{"compound": "Mg1 Mn1 N3 Zn1", "space_group": "No. 9", "system": "+1.2% biaxial strain in the (100) plane", "method": "PET-OMat-S (machine-learned potential)", "cell volume per atom [Å³ per atom]": 12}
{"compound": "osbornite (titanium nitride)", "system": "-3% biaxial strain in the (001) plane", "method": "PET-OMAD-S (machine-learned potential)", "cell volume per atom [Å³ per atom]": 9, "observed": "unstrained TiN (Fm-3m): volume = 9.49 Å³/atom (diffraction)"}
{"compound": "SnGe2N4", "space_group": "Pm", "system": "-1.5% uniaxial strain along [100]", "method": "DFT-PBE", "cell volume per atom [Å³ per atom]": 14}
{"compound": "Ni3 Pr6 Sn14", "space_group": "No. 25", "method": "DFT-PBE", "cell volume per atom [Å³ per atom]": 25}
{"compound": "TaNbNi6", "space_group": "P4/mmm", "method": "PET-OMat-S (machine-learned potential)", "cell volume per atom [Å³ per atom]": 12}
{"compound": "C1 Ga2 S1", "space_group": "No. 156", "system": "+2.4% biaxial strain in the (10-10) plane", "method": "PET-MAD-S 1.6 (machine-learned potential)", "cell volume per atom [Å³ per atom]": 17}
{"compound": "InAlSb2", "space_group": "P3m1", "system": "-0.5% biaxial strain in the (0001) plane", "method": "DFT-PBEsol", "cell volume per atom [Å³ per atom]": 31}
{"compound": "As2 Fe1 Rb1 Zr1", "space_group": "No. 119", "system": "spins alternating (101) planes", "method": "DFT-PBEsol", "cell volume per atom [Å³ per atom]": 25}